DFT results

At the r²SCAN+D3(BJ) level, As_{Se} (site 6 of 6) in SnPt3S2Se6 [P3m1, #156] (site fraction 1/24) shows an a-axis length of 3.714 Å, a c of 21.48 Å, an average nearest-neighbor distance at the 3-coordinate dopant site of 2.494 Å and a relative change in volume per atom of -1.073 %.
According to DFT-PBE, Al substituting for Si (site 5 of 6) in Ge2Si3 [R3m] (1 in 24) has an a-axis length of 3.952 Å, a c of 48.56 Å, an average nearest-neighbor distance at the 4-coordinate dopant site of 2.459 Å and a relative change in volume per atom of 0.540 %.
At the DFT-r2SCAN level, Ta4WC5 [C2/m, #12] (remark: doubtful: the k-mesh, or the interpolation on it, may be too coarse) shows an a-axis length of 5.444 Å and a b lattice parameter of 3.146 Å.
At the DFT-PBEsol level, In2GaPAs2 [P-4m2, #115] shows an a-axis length of 4.145 Å and a c of 17.70 Å.
According to PBE+D3(BJ), Si_{Sb} in Sb2Se2Te [R-3m, #166] (site fraction 1/14) has an a-axis length of 4.082 Å, a c of 28.61 Å, an average nearest-neighbor distance at the 6-coordinate dopant site of 2.771 Å and a relative change in volume per atom of -1.267 %.
According to DFT-r2SCAN, Zr_{Nb} in NbSi2 [P3112, #151] (site fraction 1/9) has an a-axis length of 4.812 Å, a c of 6.610 Å, an average nearest-neighbor distance at the 10-coordinate dopant site of 2.753 Å and a relative change in volume per atom of 1.413 %.
According to DFT-PBEsol, B_{N} (site 1 of 2) in Hf4CN3 [Cmmm, #65] (site fraction 1/12) has an a-axis length of 6.414 Å, a b lattice parameter of 9.075 Å, a c of 3.211 Å, an average nearest-neighbor distance at the 6-coordinate dopant site of 2.288 Å and a relative change in volume per atom of 1.137 %.
At the DFT-PBE level, LaYNb2O8 [C2, #5] shows an a-axis length of 7.319 Å, a b lattice parameter of 11.38 Å and a c of 5.217 Å.
At the PBE+D3(BJ) level, Ta_{Nb} in WNbS3Te [P3m1, #156] (site fraction 1/4) shows an a-axis length of 3.229 Å, a c of 12.76 Å, an average nearest-neighbor distance at the 3-coordinate dopant site of 2.406 Å and a relative change in volume per atom of 0.059 %.
At the rVV10 level, Se substituting for Te (site 2 of 4) in WMo3Te8 [P-6m2] (1 in 24) shows an a-axis length of 3.588 Å, a c of 28.41 Å, an average nearest-neighbor distance at the 3-coordinate dopant site of 2.585 Å and a relative change in volume per atom of -0.778 %.
According to DFT-r2SCAN, TiTaC2 [P2/m] has an a-axis length of 5.391 Å, a b lattice parameter of 3.118 Å, a c of 7.631 Å, a D_calc of 9.819 g/cc, a mean distance to the closest neighbouring atom of 2.177 Å and a β angle of the conventional unit cell of 90.06 °.
According to DFT-PBE, Mg3ZnO4 [P-42m, #111] (-1% biaxial strain in the (001) plane) has an a-axis length of 4.563 Å and a c of 4.673 Å.
According to DFT-PBEsol, NaLiGa8 [C2/m] has an a-axis length of 11.87 Å, a b lattice parameter of 4.195 Å, a c of 8.117 Å, a D_calc of 5.137 g/cc, a mean distance to the closest neighbouring atom of 2.640 Å and a β angle of the conventional unit cell of 109.9 °.
According to DFT (LDA), Pb_{Pt} in Pt2CuAl [P4/mmm, #123] (site fraction 1/16) has an a-axis length of 3.917 Å, a c of 3.575 Å, an average nearest-neighbor distance at the 12-coordinate dopant site of 2.780 Å and a relative change in volume per atom of 2.518 %.
According to DFT-PBEsol, InGa2As2Sb [Cm, #8] (-1% biaxial strain in the (001) plane, indexed on the ordered cell) has an a-axis length of 7.291 Å, a b lattice parameter of 12.54 Å and a c of 4.149 Å.
According to DFT-PBE, N substituting for O (4-fold site) in SnSiO4 [Cmmm] (under +3% of biaxial strain in the (010) plane ({110} on the underlying tetragonal axes), 3.12% N) has an a-axis length of 6.481 Å, a b lattice parameter of 6.519 Å, a c of 3.067 Å, an average nearest-neighbor distance at the 4-coordinate dopant site of 2.081 Å and a relative change in volume per atom of 0.192 %.
According to DFT-PBE, MgC2 [I4/mmm, #139] has an a-axis length of 3.646 Å and a c of 5.628 Å. Measurements on MgC2 (I4/mmm) find c = 5.03 Å (CaC2 type).
According to rev-vdW-DF2, Br_{Te} (6-fold site) in SnSb2Te4 [R-3m, #166] (site fraction 1/16) has an a-axis length of 4.388 Å, a c of 41.23 Å, an average nearest-neighbor distance at the 6-coordinate dopant site of 3.225 Å and a relative change in volume per atom of 0.446 %.
At the DFT-PBE level, V substituting for Hf (site 2 of 2) in Hf3TiN4 [P-1] (under +1.5% of biaxial strain in the (010) plane ({110} on the underlying cubic axes), 1 in 12) shows an a-axis length of 3.124 Å, a b lattice parameter of 5.551 Å, a c of 5.588 Å, an average nearest-neighbor distance at the 6-coordinate dopant site of 2.238 Å and a relative change in volume per atom of -0.664 %.
At the DFT-r2SCAN level, Ga_{Al} (site 2 of 2) in In2AlN3 [P3m1, #156] (site fraction 1/6) shows an a-axis length of 3.402 Å, a c of 16.65 Å, an average nearest-neighbor distance at the 4-coordinate dopant site of 2.054 Å and a relative change in volume per atom of 0.444 %.
According to DFT (LDA), RuFe3C4 [R3] has an a-axis length of 5.839 Å, a c of 6.964 Å, a D_calc of 7.671 g/cc, a mean distance to the closest neighbouring atom of 1.864 Å and an average distance from Ru to its 4 nearest neighbors of 1.993 Å.
According to DFT-r2SCAN, Sr2H3I [P-3m1] has an a-axis length of 4.240 Å and a c of 7.675 Å. In experiments on it, a = 4.26, c = 7.749 Å.
At the DFT-PBEsol level, Sn_{Al} in In2GaAlN4 [P3m1, #156] (site fraction 1/4) shows an a-axis length of 3.365 Å, a c of 11.03 Å, an average nearest-neighbor distance at the 4-coordinate dopant site of 2.133 Å and a relative change in volume per atom of 2.860 %.
At the DFT-PBE level, Ti4InC2Sb [P-6m2, #187] shows an a-axis length of 3.188 Å, a c of 13.77 Å, a D_calc of 6.192 g/cc, a mean distance to the closest neighbouring atom of 2.351 Å and a shortest interatomic distance of 2.138 Å.
According to DFT (LDA), I substituting for S in Y4P2S3 [P-6m2] (1 in 9) has an a-axis length of 8.128 Å, a c of 3.748 Å, an average nearest-neighbor distance at the 4-coordinate dopant site of 2.899 Å and a relative change in volume per atom of 1.896 %.
At the DFT-PBE level, Ga5AlSb6 [P1, #1] shows an a-axis length of 4.402 Å, a b lattice parameter of 7.633 Å and a c of 11.62 Å.
At the DFT-PBEsol level, Si_{N} in Al2GaBNP3 [Amm2, #38] (site fraction 1/4) shows an a-axis length of 3.519 Å, a b lattice parameter of 7.096 Å, a c of 10.34 Å, an average nearest-neighbor distance at the 4-coordinate dopant site of 2.353 Å and a relative change in volume per atom of 3.900 %.
At the DFT-r2SCAN level, SrAuSi3 [I4mm] shows an a-axis length of 4.409 Å, a c of 9.980 Å, a D_calc of 6.316 g/cc, a mean distance to the closest neighbouring atom of 2.673 Å and a shortest interatomic distance of 2.520 Å. In the lab, it shows a = 4.409, c = 9.947 Å.
At the DFT-PBE level, Cu_{Ni} (site 1 of 2) in CoNi3Si8 [Pmmm, #47] (site fraction 1/6) shows an a-axis length of 3.852 Å, a b lattice parameter of 5.432 Å, a c of 7.686 Å, an average nearest-neighbor distance at the 8-coordinate dopant site of 2.405 Å and a relative change in volume per atom of 1.732 %.
According to DFT-PBE, Ge_{Ga} (site 2 of 6) in Ga6As5Bi [Cm, #8] (site fraction 1/18) has an a-axis length of 13.79 Å, a b lattice parameter of 4.182 Å, a c of 11.79 Å, an average nearest-neighbor distance at the 4-coordinate dopant site of 2.524 Å and a relative change in volume per atom of 0.713 %.
At the DFT-r2SCAN level, TaNiB2 [Pnma] shows an a-axis length of 5.999 Å, a b lattice parameter of 3.108 Å, a c of 8.140 Å, a D_calc of 11.44 g/cc, a mean distance to the closest neighbouring atom of 2.007 Å and a shortest interatomic distance of 1.805 Å. In experiments on TaNiB2 (Pnma), a = 6.041, b = 3.104, c = 8.171 Å (diffraction, on the paper's own axes). In experiments on TaNiB2 (phase not stated), the density is 10.1 g/cm³.
According to PBE+D3(BJ), WMoS4 [Pm] has an a-axis length of 5.467 Å, a b lattice parameter of 3.156 Å, a c of 6.288 Å, a D_calc of 6.524 g/cc, a mean distance to the closest neighbouring atom of 2.402 Å and a β angle of the conventional unit cell of 106.8 °.